First-principles data

With DFT (r2SCAN), we obtain for monoclinic Ga6P3Sb2As (C2, No. 5) a shear modulus (VRH average) of 46.28 GPa, an E_VRH of 114.0 GPa, a maximum phonon frequency at Γ (simulation cell) of 343.9 cm-1, an excess enthalpy over a mechanical mixture of P-4m2 Ga2PSb and P-4m2 Ga2PAs of 5.027 meV per atom, a Hill-averaged Poisson ratio of 0.232 and an estimated Vickers hardness (empirical correlation) of 6.988 GPa.

Calculations on Ga4AsP3 (P-43m) with GFN1-xTB (tight binding) yield a shear modulus (VRH average) of 34.61 GPa, an E_VRH of 88.44 GPa, an excess enthalpy over a mechanical mixture of F-43m GaAs and F-43m GaP of -15.86 meV per atom, a Hill-averaged Poisson ratio of 0.278, an estimated Vickers hardness (empirical correlation) of 5.226 GPa and an aggregate compressional wave velocity VP of 5.260 km s⁻¹.

With PET-MAD-S 1.6+D3(BJ) (machine-learned potential), we obtain for monoclinic ordered Sb2S1.5Se1.5 (Pm, No. 6) a shear modulus (VRH average) of 14.07 GPa, an E_VRH of 35.17 GPa and a Hill-averaged Poisson ratio of 0.250.

With rigid-ion Morse (force field), we obtain for BaSrTiSnO6 (F-43m) a shear modulus (VRH average) of 90.58 GPa, an E_VRH of 228.6 GPa and a maximum phonon frequency at Γ (simulation cell) of 832.6 cm-1.

With PET-OMat-S+D3(BJ) (machine-learned potential), we obtain for triclinic ordered Hg0.25Mg0.375Zn0.375S0.5Se0.5 (P1, No. 1) a shear modulus (VRH average) of 19.28 GPa, an E_VRH of 52.08 GPa, a maximum phonon frequency at Γ (simulation cell) of 363.7 cm-1, an excess enthalpy over a mechanical mixture of Cm HgZn3S2Se2 and Cm HgMg3S2Se2 of 6.095 meV per atom, a Hill-averaged Poisson ratio of 0.350 and an aggregate compressional wave velocity VP of 4.139 km s⁻¹.

Calculations on spinel magnesium orthosilicate with DFT (PBEsol) yield a shear modulus (VRH average) of 119.1 GPa, an E_VRH of 294.0 GPa, a C11 of 327.5 GPa, a C12 of 113.0 GPa and a C44 of 127.7 GPa. Experiment gives it a shear modulus of 119 GPa (ringwoodite, anhydrous), a C11 of 327 GPa (single crystal, Brillouin scattering), a C12 of 112 GPa (γ, ringwoodite, spinel, 298 K) and a C44 of 126 GPa (single crystal, Brillouin scattering). Experiment gives Mg2SiO4 (orthorhombic, Pnma) a Young's modulus of 201 GPa (293 K, polycrystal average from single-crystal data).

Calculations on monoclinic ordered Hf0.5Zr0.5Cl4 (P2, No. 3) with PBE+D3(BJ) yield a shear modulus (VRH average) of 6.49 GPa, an E_VRH of 16.40 GPa, a maximum phonon frequency at Γ (simulation cell) of 392.5 cm-1 and an excess enthalpy over a mechanical mixture of P2/c HfCl4 and P2/c ZrCl4 of -0.109 meV per atom.

Calculations on hexagonal Zr3Ru3VSi2 (P-62m, No. 189) with PET-MAD-S 1.6 (machine-learned potential) yield a shear modulus (VRH average) of 97.89 GPa, an E_VRH of 247.5 GPa, a C11 of 315.2 GPa, a C12 of 89.58 GPa, a C13 of 120.5 GPa and a C33 of 283.7 GPa.

With PET-MAD-S 1.6 (machine-learned potential), we obtain for monoclinic ordered GeS0.4Te0.6 (Cm, No. 8) a shear modulus (VRH average) of 19.87 GPa and an E_VRH of 48.41 GPa.

With PET-OMat-S (machine-learned potential), we obtain for monoclinic ordered VMo4Ge1.5Si1.5 (C2, No. 5) a shear modulus (VRH average) of 106.7 GPa, an E_VRH of 274.9 GPa, a Hill-averaged Poisson ratio of 0.288, an aggregate compressional wave velocity VP of 6.536 km s⁻¹, a polycrystalline transverse sound velocity of 3.565 km s⁻¹ and a θD from the mean sound velocity of 485.6 K.

Calculations on monoclinic HfSn2SSe5 (Cm, No. 8) with SevenNet-l3i5+D3(BJ) (machine-learned potential) yield a shear modulus (VRH average) of 17.13 GPa and an E_VRH of 43.52 GPa.

With DFT (LDA), we obtain for monoclinic ZrSnO4 (P21/c, No. 14) a shear modulus (VRH average) of 100.5 GPa, an E_VRH of 264.2 GPa, a Hill-averaged Poisson ratio of 0.314, an aggregate compressional wave velocity VP of 7.361 km s⁻¹, a polycrystalline transverse sound velocity of 3.831 km s⁻¹ and a θD from the mean sound velocity of 572.7 K.

Calculations on Cs2Li2Br3Cl (P4mm) with DFT (r2SCAN) yield a shear modulus (VRH average) of 7.12 GPa, an E_VRH of 18.75 GPa, a maximum phonon frequency at Γ (simulation cell) of 379.4 cm-1, an excess enthalpy over a mechanical mixture of P4/nmm CsLiBr2 and P4/nmm CsLiCl2 of 8.477 meV per atom and a Hill-averaged Poisson ratio of 0.316.

With PET-OMat-S (machine-learned potential), we obtain for monoclinic ordered Cd0.25Hg0.125Zn0.625S (Pm, No. 6) a shear modulus (VRH average) of 24.74 GPa, an E_VRH of 65.37 GPa, a maximum phonon frequency at Γ (simulation cell) of 316.9 cm-1, an excess enthalpy over a mechanical mixture of Pm Hg3Zn5S8 and Pm Cd3Zn5S8 of 0.367 meV per atom, a Hill-averaged Poisson ratio of 0.321 and an aggregate compressional wave velocity VP of 4.481 km s⁻¹.

With GFN1-xTB (tight binding), we obtain for triclinic AlInGaAs3 (P1, No. 1) a shear modulus (VRH average) of 21.38 GPa, an E_VRH of 54.47 GPa, a maximum phonon frequency at Γ (simulation cell) of 385.0 cm-1, a Hill-averaged Poisson ratio of 0.274, an estimated Vickers hardness (empirical correlation) of 3.228 GPa and an aggregate compressional wave velocity VP of 3.645 km s⁻¹.

With PET-OMat-S (machine-learned potential), we obtain for Zr3WRu2Si3 (Amm2) a shear modulus (VRH average) of 90.17 GPa and an E_VRH of 232.4 GPa.

With PET-MAD-S 1.6 (machine-learned potential), we obtain for rock-salt tin selenide a shear modulus (VRH average) of 26.06 GPa, an E_VRH of 66.64 GPa, a C11 of 118.0 GPa, a C12 of 16.21 GPa, a C44 of 16.07 GPa and a Hill-averaged Poisson ratio of 0.279. As measured, SnSe (α, Pnma) has a shear modulus of 16 GPa, a Young's modulus of 39 GPa and a Poisson's ratio of 0.22.

Calculations on defect chalcopyrite zinc indium selenide with DFT (LDA) yield a shear modulus (VRH average) of 20.85 GPa, an E_VRH of 53.13 GPa, a C11 of 55.82 GPa, a C12 of 33.10 GPa, a C13 of 29.69 GPa and a C33 of 55.83 GPa.

With MACE-MPA-0 (machine-learned potential), we obtain for orthorhombic W2NbVO8 (Cmm2, No. 35) (remark: doubtful: it relaxed to a cell whose proportions differ from the given one's by over 8%) a shear modulus (VRH average) of 64.67 GPa, an E_VRH of 173.8 GPa, a maximum phonon frequency at Γ (simulation cell) of 712.8 cm-1, a Hill-averaged Poisson ratio of 0.344, an aggregate compressional wave velocity VP of 6.057 km s⁻¹ and a polycrystalline transverse sound velocity of 2.956 km s⁻¹.

With DFT (PBE), we obtain for β-tin nitride (remark: doubtful) a shear modulus (VRH average) of 34.55 GPa, an E_VRH of 93.35 GPa, a C11 of 138.6 GPa, a C12 of 93.49 GPa, a C13 of 61.45 GPa and a C33 of 239.3 GPa. When Sn3N4 (γ, spinel, Fd-3m) is measured, the shear modulus is 64 GPa (nanoindentation).

Calculations on tetragonal ordered Ta0.5Nb0.5Te4 (P422, No. 89) with PET-OMat-S (machine-learned potential) yield a shear modulus (VRH average) of 11.79 GPa, an E_VRH of 30.99 GPa, a maximum phonon frequency at Γ (simulation cell) of 211.8 cm-1, a Hill-averaged Poisson ratio of 0.314, an aggregate compressional wave velocity VP of 2.464 km s⁻¹ and a polycrystalline transverse sound velocity of 1.284 km s⁻¹.

With MACE-MPA-0+D3(BJ) (machine-learned potential), we obtain for triclinic ordered Ba0.5Sr0.5Hf0.25Zr0.75O3 (P-1, No. 2) a shear modulus (VRH average) of 82.23 GPa, an E_VRH of 209.1 GPa, a maximum phonon frequency at Γ (simulation cell) of 768.5 cm-1, an excess enthalpy over a mechanical mixture of Cmcm BaSrHf2O6 and Cmcm BaSrZr2O6 of 0.736 meV per atom, a Hill-averaged Poisson ratio of 0.272 and an aggregate compressional wave velocity VP of 6.479 km s⁻¹.

Calculations on Mg2SnSiN4 (Pc) with SevenNet-0 (machine-learned potential) yield a shear modulus (VRH average) of 72.89 GPa, an E_VRH of 186.8 GPa, a maximum phonon frequency at Γ (simulation cell) of 808.9 cm-1, a Hill-averaged Poisson ratio of 0.281, an aggregate compressional wave velocity VP of 7.590 km s⁻¹ and a polycrystalline transverse sound velocity of 4.188 km s⁻¹.

With PET-OMat-S (machine-learned potential), we obtain for trigonal CuZnSSe (P3m1, No. 156) a shear modulus (VRH average) of 21.54 GPa, an E_VRH of 58.35 GPa, a C11 of 92.20 GPa, a C12 of 56.19 GPa, a C13 of 45.47 GPa and a C33 of 126.2 GPa.